Compound & Symmetry & Case & Theory & Average volume per atom [Å3/atom] & experiment \\
\hline
Y4Co2Sn5 & C2/m & - & DFT (r2SCAN) & 23.2 & - \\
K$_2$N$_6$TaZr & P4/mmm, No. 123 & P4/mmm-ordered, unlike-pair fraction 33% & DFT-PBEsol & 14.7 & - \\
PuNi2Si2 & I4/mmm & - & DFT (LDA) & 14.1 & - \\
CsFeSb & P4/nmm, No. 129 & at a pressure of 8 GPa & OFR2 & 24.3 & - \\
Cu2ZnO3 & P-3m1 & - & DFT (r2SCAN) & 9.4 & - \\
TiNb3CrN5 & Imm2 & - & DFT (r2SCAN) & 10.2 & - \\
Na2IrF6 & P-31m & - & MACE-MPA-0 (machine-learned potential) & 14.2 & - \\
Cl$_2$H$_8$HgN$_4$ & C2/m, No. 12 & - & PET-OMat-S+D3(BJ) (machine-learned potential) & 10.5 & - \\
HgMg$_2$STe$_4$Zn$_2$ & P1, No. 1 & - & SevenNet-0 (machine-learned potential) & 30.4 & - \\
BaTaSbO6 & P312 & - & MS2 & 15.8 & - \\
matlockite-type CaClF & - & ε$_{biax}$ = -2.4% in the (001) plane & DFT-PBEsol & 16.5 & unstrained CaClF (P4/nmm): volume 17.23 Å³/atom (diffraction) \\
K2PbF2I4 & I4/mmm & - & hybrid DFT (HSE06) & 36.9 & - \\